face-centered tetragonal indium
functional: r2SCAN meta-GGA
average volume per atom: 26.3 Å3/atom
measured: volume 25.49 Å³/atom (diffraction)

Ti₂CaPbO₆ in #160, (0001) biaxial strain, ε = -3%
functional: PET-MAD-S 1.6 (machine-learned potential)
average volume per atom: 11.5 Å3/atom

Cd₄Pb₄S₇Se in #8
functional: DFT-LDA
electron band mass: 0.87 m_0

Zr₃HfO₈ in #115
functional: DFT (PBE)
average volume per atom: 11.4 Å3/atom

MgSr₂B₂O₆ in #12, (010) biaxial strain, ε = -0.75%
functional: MACE-MPA-0 (machine-learned potential)
average volume per atom: 11.6 Å3/atom
measured: unstrained MgSr2B2O6 (C2/m): volume 11.35 Å³/atom (113 K, diffraction)

AlGa₃P₃Sb in #156
functional: PET-OMAD-S+D3(BJ) (machine-learned potential)
average volume per atom: 21.4 Å3/atom

argutite (germanium oxide)
functional: HSE06@PBE
calculated lowest direct band-gap energy E_dir: 2.965 eV
measured: band gap 4.68 eV (rutile, 10 K, optical absorption)

SnSi₆C₃ in #8, at 6 gigapascals
functional: DFT (PBEsol)
DOS within ~0.2 eV of EF: 0.208 states/eV per atom

Pt₄Ru in #139, (001) biaxial strain, ε = +0.75%
functional: SevenNet-0 (machine-learned potential)
strain energy Es: 0.979 meV/atom
direction-averaged in-plane stress σip (positive for tension): 1.334 GPa

Ir₂GeSi₂ in #139
functional: r2SCAN meta-GGA
remark: doubtful: it includes the strain energy of another functional's geometry
formation energy per atom: -0.23 eV atom⁻¹

TiSiC2 in R3m, on the lattice of HfSiC2
functional: DFT (PBEsol)
remark: without LO-TO splitting
maximum zone-center phonon frequency (no LO-TO splitting): 644 1/cm

α-CsCl in Pm-3m, +0.75% biaxial strain in the (111) plane
functional: DFT (PBEsol)
min. optical phonon freq. at Γ (imag. as negative): 87.95 1/cm
ε∞ (isotropic average): 2.956
measured: unstrained CsCl (CsCl type, Pm-3m): electronic permittivity 2.6 (infrared reflectivity oscillator fit)

Hf₂CaSrO₆ in #44
functional: PBE+U
electron band mass: 0.66 m_0

Ti₃Sb in #223
functional: DFT (PBE)
lattice constant a: 5.221 Å
crystal density: 6.194 g/cm³
⟨dNN⟩: 2.687 Å
distance from titanium to the closest atom in its first coordination shell: 2.610 Å
largest Ti–ligand distance in the first coordination shell: 3.197 Å
measured: a = 5.217 Å (A15)

ZrHf₃O₈ in #121, (001) biaxial strain, ε = -1%
functional: DFT (PBE)
lattice constant a: 5.037 Å
lattice parameter c: 10.53 Å
crystal density: 9.382 g/cm³
⟨dNN⟩: 2.054 Å
distance from oxygen to the closest atom in its first coordination shell: 2.051 Å
largest O–ligand distance in the first coordination shell: 2.070 Å

wurtzite boron arsenide
functional: r2SCAN+D3(BJ)
calculated lowest direct band-gap energy E_dir: 2.512 eV
measured: BAs (F-43m): smallest direct gap 4.12 eV (298 K, ellipsometry)

NiFeB₂ in #26, (001) biaxial strain, ε = +1.5%
functional: DFT (PBEsol)
largest Ni–ligand distance in the first coordination shell: 2.152 Å
relative change in the (001) interplanar spacing: -1.474 %

HfSeTe, atomically thin sheet
functional: HSE06 hybrid DFT
calculated bandgap: 0.16 eV

Fe₂InAgTe₄ in #121, +1.5% biaxial strain parallel to (001), zero out-of-plane strain
functional: DFT (PBEsol)
⟨dNN⟩: 2.626 Å
distance from iron to the closest atom in its first coordination shell: 2.566 Å
largest Fe–ligand distance in the first coordination shell: 2.566 Å

ZnCdS₂ in #115
functional: Stillinger-Weber (force field)
remark: without LO-TO splitting
maximum zone-center phonon frequency (no LO-TO splitting): 450 1/cm

Cd₂SeTe in #156
functional: DFT (PBE)
min. optical phonon freq. at Γ (imag. as negative): 30.82 1/cm

AgMg₁₄Sb in #187, uniaxial [0001] strain of +1%
functional: SevenNet-l3i5 (machine-learned potential)
average volume per atom: 22.4 Å3/atom

K2WAgBr6 in Fm-3m, at 4 GPa
functional: DFT (PBEsol)
DOS within ~0.2 eV of EF: 1.029 states/eV per atom

Pb₂BiLiO₆ in #123
functional: DFT (PBEsol)
remark: doubtful
DOS within ~0.2 eV of EF: 0.107 states/eV per atom

ReMoS₃Te in #156
functional: PBE+D3(BJ)
lattice constant a: 3.175 Å
lattice parameter c: 12.70 Å
crystal density: 7.578 g/cm³
⟨dNN⟩: 2.454 Å

Mo2S3Se, sheet, +1% biaxial strain in its plane
functional: DFT (PBE)
remark: doubtful
electron affinity (EA): 4.55 eV

Mg2STe in R3m
functional: MACE-MPA-0 (machine-learned potential)
K0: 46 GPa

TiHfPb₂O₆ in #123
functional: SevenNet-l3i5 (machine-learned potential)
C44: 75.49 GPa

ZnHgTe₂ in #160
functional: PET-MAD-S 1.6+D3(BJ) (machine-learned potential)
average volume per atom: 31.3 Å3/atom

CoAl₃ in #221
functional: PET-OMat-S (machine-learned potential)
min. optical phonon freq. at Γ (imag. as negative): 149.2 1/cm

Cd₂PI in #160, -1.5% biaxial strain parallel to (0001), zero out-of-plane strain
functional: DFT-LDA
remark: without LO-TO splitting
maximum zone-center phonon frequency (no LO-TO splitting): 317 1/cm

Al₆Se₇ in #11, (100) biaxial strain, ε = -1%
functional: DFT (PBE)
largest Se–ligand distance in the first coordination shell: 2.733 Å
relative change in the (100) interplanar spacing: 0.610 %